Computed values

Q: What does HSE06@PBE give for Ga3AlN4 (Cm) (-2.4% uniaxial strain along [001])?
A: The computed band gap E_g is 3.71 eV.
In the lab, Al0.25Ga0.75N (alloy, amorphous) shows an optical gap of 4.1 eV (film, from transmission cutoff near 300 nm, UV-visible transmission).

Q: What does GGA-PBEsol give for SiGe (Cm) (on the lattice of SiSn)?
A: The mean nearest-neighbour distance is 2.574 Å and the mean distance d_avg of the 4 nearest atoms from the Ge site is 2.608 Å.

Q: What does GGA-PBE give for rhombohedral NiZnSe₂ (No. 166) ((0001) in-plane biaxial strain of -2.4%)?
A: The strain perpendicular to the (0001) plane is 2.475 %.

Q: What does PBE+D4 give for CdZnSe2 (R3m)?
A: The V/N is 25.8 Å3/atom.

Task: estimate the HSE result for tetragonal Ca₂TiFeO₆ (No. 123).
Answer: magnetization M 0.40 Bohr magnetons per atom

Q: What does GGA-PBE give for tetragonal KAg₂TaS₄ (No. 121) (remark: without LO-TO splitting)?
A: The maximum zone-center phonon frequency (no LO-TO splitting) is 419 1/cm.

Q: What does GGA-PBEsol give for monoclinic Na₂RuO₃ (No. 12)?
A: The formation energy per atom is -1.38 eV per atom.

Task: estimate the GGA-PBEsol result for a sheet of Cr2Te2P (remark: not the ground state).
Answer: WF 4.80 eV

Q: What does PET-OMAD-S (machine-learned potential) give for monoclinic Cd₃STe₂ (No. 8) ((001) in-plane biaxial strain of -2.4%)?
A: The strain energy E_s is 7.812 meV atom⁻¹ and the mean in-plane stress σ_∥ (positive = tensile) is -1.692 GPa.

Task: estimate the TPSS result for monoclinic W₂MoGe₂Si₄ (No. 8) (uniaxial [010] strain of -4.5%).
Answer: electronic density of states near the Fermi level (within about 0.2 eV) 0.190 states/eV per atom

Task: estimate the SevenNet-l3i5+D3(BJ) (machine-learned potential) result for orthorhombic SnSiO₄ (No. 20).
Answer: V/N 15.3 Å3/atom

Q: What does PET-OMat-S (machine-learned potential) give for rhombohedral Ni₂Al₅ (No. 166) ((0001) in-plane biaxial strain of +0.8%)?
A: The V/N is 14.3 Å3/atom.

Task: estimate the r²SCAN result for cubic Cs₂PdF₆ (No. 225) (uniaxial [111] strain of +2%).
Answer: uniaxial stress σ (positive in tension) 0.393 GPa

Q: What does PET-OMat-S (machine-learned potential) give for rock-salt PbS (uniaxial [001] strain of +2.4%)?
A: The strain energy E_s is 5.008 meV atom⁻¹ and the uniaxial stress σ (positive in tension) is 2.369 GPa.

Q: What does DFT-LDA give for tetragonal CoNiC₂ (No. 123) (keeping the CoNiB₂ lattice)?
A: The magnetization M is 0.21 Bohr magnetons per atom.

Q: What does GGA-PBE give for layered perovskite Sr₂TiO₄ (at a pressure of 15 GPa)?
A: The V/N is 12.7 Å3/atom.
As measured, Sr2TiO4 (I4/mmm) at ambient pressure has a volume of 13.58 Å³/atom (diffraction).